Simulation summary

r2SCAN+rVV10+SOC predicts that PtPd2K2Te4 in C2/m has a volume of 29 A^3/atom.

DFT (PBEsol) predicts that PbO in P4_2/mnm has a volume of 18 A^3/atom. Experiment gives PbO (P4/nmm) a volume of 19.68 Å³/atom (77 K, diffraction).

DFT (PBEsol) predicts that Er2SbSe in R-3m has a volume of 27 A^3/atom.

TM predicts that Cu3GeN in Pm-3m has a volume of 12 A^3/atom.

DFT-LDA gives TaBaNO2 in P4mm a volume of 14 A^3/atom.

r2SCAN meta-GGA gives RhGeO4 in Cmmm (-1% uniaxial strain along [010]) a volume of 10 A^3/atom.

DFT (PBEsol) gives Au2Ti in I4/mmm a volume of 16 A^3/atom. In experiments on it, the volume is 16.74 Å³/atom (diffraction).

vdW-DF3-opt2 predicts that AlZnCuCa in R3m has a volume of 19 A^3/atom.

r2SCAN+D3(BJ) gives La2TeSeCl2 in Pmm2 a volume of 35 A^3/atom.

GAM gives AgScSSe in R3m a volume of 24 A^3/atom.

PET-OMAD-S (machine-learned potential) predicts that TiHf3N4 in I4/mmm has a volume of 11 A^3/atom.

HSE06 hybrid DFT predicts that La2CuAuZn4Ge2 in Amm2 has a volume of 20 A^3/atom.